Calculated properties

1. common salt (space group #194): OFR2 cell volume per atom 25.6 A^3/atom [measured: NaCl (Fm-3m): volume = 21.99 Å³/atom (293 K, diffraction)]
2. ZnGa2GeN4 (space group #121): PBEsol cell volume per atom 11.3 A^3/atom
3. Cs2Pb2Br3Cl3 (space group #8): LDA (remark: doubtful: it relaxed to a cell whose proportions differ from the given one's by over 8%) cell volume per atom 32.5 A^3/atom
4. CuAu-ordered copper aluminum selenide, uniaxially strained by +0.8% along [110]: vdW-DF-cx cell volume per atom 21.4 A^3/atom [measured: unstrained CuAlSe2 (I-42d): volume = 21.54 Å³/atom (diffraction)]
5. Cu3Ni (space group #221): EAM (force field) cell volume per atom 11.6 A^3/atom
6. MgZn6Te7 (space group R3m): PET-OMat-S (machine-learned potential) cell volume per atom 30.2 A^3/atom
7. La6Sb2AsTe3 (space group #12): LDA cell volume per atom 31.8 A^3/atom
8. Pd5Al3 (space group #65): PBEsol cell volume per atom 14.1 A^3/atom
9. Cs2BaCd2O4 (space group C2/m): MS1 cell volume per atom 23.2 A^3/atom
10. Er4PSb3 (space group #65): PBEsol cell volume per atom 26.9 A^3/atom
11. Cd4ZnSTe4 (space group #160), (11-20)-plane biaxial strain: -0.5%: PBEsol cell volume per atom 30.7 A^3/atom
12. AtBr3 (space group Cmc21): PET-MAD-S 1.6+D3(BJ) (machine-learned potential) (remark: doubtful: it relaxed to a cell whose proportions differ from the given one's by over 8%) cell volume per atom 36.1 A^3/atom
13. AgCuZnGeSe4 (space group I-4): PBEsol cell volume per atom 22.8 A^3/atom
14. SnSiGe2 (space group #6): PBEsol cell volume per atom 24.9 A^3/atom
15. LiCuInAlSe4 (space group #82): r2SCAN cell volume per atom 23.7 A^3/atom
16. BaSr3Zn2 (space group #99): r²SCAN+SOC cell volume per atom 38.9 A^3/atom
17. CsZn4BiAs2 (space group #123), uniaxially strained by +1% along [001]: PET-OMat-S (machine-learned potential) cell volume per atom 26.5 A^3/atom
18. RbLi2BN2 (space group #139): PET-OMAD-S+D3(BJ) (machine-learned potential) cell volume per atom 11.7 A^3/atom
19. calcium carbonate (space group #12): r2SCAN cell volume per atom 11.8 A^3/atom [measured: CaCO3 (R-3c): volume = 12.25 Å³/atom (295 K, diffraction)]
20. CuNi2Co (space group P4/mmm): PET-OMat-S (machine-learned potential) cell volume per atom 11.1 A^3/atom
21. Pd4Ni (space group #139), uniaxially strained by -2% along [110]: HSE06 cell volume per atom 14.4 A^3/atom
22. RbAg3Mg4Sb4 (space group #107): PBEsol cell volume per atom 29.9 A^3/atom
23. Rb2LiScF6 (space group #225): LDA cell volume per atom 13.3 A^3/atom
24. Al2SbBi (space group #115): PBEsol cell volume per atom 30.5 A^3/atom